Computed values

At the LC-ωPBE level, Ba4Nb2O9 in P63/m shows a calculated minimum direct energy gap of 10.73 eV.
According to GGA-PBEsol, BiTaO$_{4}$ in Cmc2$_{1}$ has an arithmetic mean of the Voigt and Reuss shear moduli of 60.34 GPa, a Young's modulus (Voigt–Reuss–Hill average) of 144.9 GPa, a Poisson's ratio from the Hill-averaged bulk and shear moduli of 0.201, a longitudinal sound velocity v$_{l}$ (polycrystalline) of 4.204 km s⁻¹ and a v$_{t}$ (polycrystal) of 2.573 km s⁻¹.
At the SevenNet-0 (machine-learned potential) level, BaRh2O6 in P-31m shows a lowest zone-centre optic mode frequency (negative when imaginary) of 80.70 cm-1.
At the r²SCAN level, stannite Cu2ZnSiS4 in I-42m shows a volume per atom of 17.9 A^3/atom. Measurements on Cu2ZnSiS4 (Pmn21) find a volume of 18.26 Å³/atom (296 K, diffraction).
According to GGA-PBEsol, Ba2SrY3Ag3In3 in Imm2 has an E$_{form}$ of -0.26 eV/atom.
According to MACE-MPA-0 (machine-learned potential), Ru$_{5}$Ni$_{2}$Si$_{2}$Ge$_{2}$ in P3m1 has an elastic constant C$_{44}$ of 14.54 GPa, a Poisson's ratio from the Hill-averaged bulk and shear moduli of 0.428, a longitudinal sound velocity v$_{l}$ (polycrystalline) of 5.412 km s⁻¹, a v$_{t}$ (polycrystal) of 1.924 km s⁻¹ and a Debye temperature (elastic) of 271.9 K.
At the MACE-MPA-0 (machine-learned potential) level, CrPtF$_{6}$ in P-31c shows a volume per atom of 13.0 A^3/atom.
At the SevenNet-0 (machine-learned potential) level, GdNiSi in I41md shows an elastic constant C$_{44}$ of 29.77 GPa, a Poisson's ratio from the Hill-averaged bulk and shear moduli of 0.375, a longitudinal sound velocity v$_{l}$ (polycrystalline) of 4.268 km s⁻¹, a v$_{t}$ (polycrystal) of 1.910 km s⁻¹ and a Debye temperature (elastic) of 242.7 K.
At the r²SCAN level, BaMgF4 in Cmcm (+3% uniaxial strain along [010], other dimensions held) shows a calculated minimum direct energy gap of 7.990 eV. When unstrained BaMgF4 (Cmc21) is measured, the optical gap is 9.5 eV (absorption onset from transmission and excitation spectra).
According to rev-vdW-DF2, Ga$_{3}$AlSe$_{3}$S in P3m1 (remark: doubtful) has a CBM effective mass of 0.48 mₑ.
At the GGA-PBEsol level, IrCo2RuSi4 in Pmmm shows a volume per atom of 11.8 A^3/atom.
According to HSE, Pd$_{7}$Pb in Fm-3m (external pressure of 6 GPa) has a N(E) within ~0.2 eV of E$_{F}$ of 0.752 states/eV per atom.
At the r2SCAN+D3(BJ) level, delafossite CuScO2 in R-3m shows a CBM effective mass of 0.68 mₑ.
At the r²SCAN level, LiAgHgSnS3Te in Cc shows a mass density of 5.274 g/cc, an average nearest-neighbor distance ⟨d$_{NN}$⟩ of 2.460 angstrom, an a-axis length of 12.05 angstrom, a unit-cell edge length b of 8.325 angstrom, a unit-cell edge length c of 8.257 angstrom and a lattice parameter β (conventional cell) of 90.30 °.
According to r2SCAN+rVV10, W$_{2}$RuCo$_{5}$ in Amm2 (+3% [010] uniaxial strain) has a N(E) within ~0.2 eV of E$_{F}$ of 0.872 states/eV per atom.
According to HSE, Mn$_{4}$GeC$_{2}$As in P-6m2 (remark: doubtful) has an E$_{form}$ of 0.23 eV/atom.
According to r²SCAN, Mn$_{3}$Ge in Pm-3m (+3% shear deformation between [001] and [110]) has a net magnetization of 2.31 μB per atom. Experimentally, unstrained Mn3Ge (D0_22, I4/mmm) has a saturation moment per atom of 0.23 μB (298 K, composition Mn3.4Ge).
According to HSE03, Hf3TiPd12 in P-3m1 has a calculated bandgap energy of 0.00 eV.
At the r2SCAN+rVV10 level, La$_{2}$Co$_{2}$Si in R-3m shows a volume per atom of 22.8 A^3/atom.
At the MACE-MPA-0 (machine-learned potential) level, Li3AgI4 in Fmm2 shows a volume per atom of 34.6 A^3/atom.
According to r²SCAN, Mo in Im-3m (-2.25% (111) biaxial strain, out-of-plane dimension fixed) has a N(E) within ~0.2 eV of E$_{F}$ of 0.558 states/eV per atom, a mean magnitude of the group velocity on the Fermi surface of 8.710 10⁵ m/s, an elastic strain energy of 33.78 meV/atom and an average of the two in-plane principal stresses (tension taken as positive) of -15.70 GPa.
At the HISS level, L12 Fe$_{3}$Ga (-1.5% [111] uniaxial strain) (remark: doubtful: the cells may be in different spin or electronic states, so their differences needn't come from the stated change) shows a N(E) within ~0.2 eV of E$_{F}$ of 0.372 states/eV per atom, a spin polarization around the Fermi energy of -39.03 % and a maximum site-projected spin moment of 2.885 Bohr magnetons. As measured, unstrained Fe3Ga (Fm-3m) has an ordered moment of 1.5 μB (for Fe, 298 K, site A).
According to N12, C7H7NO3S in P-1 has a CBM effective mass of 3.33 mₑ.
According to SOGGA, TiCuPt$_{3}$Al in Amm2 has a N(E) within ~0.2 eV of E$_{F}$ of 0.591 states/eV per atom.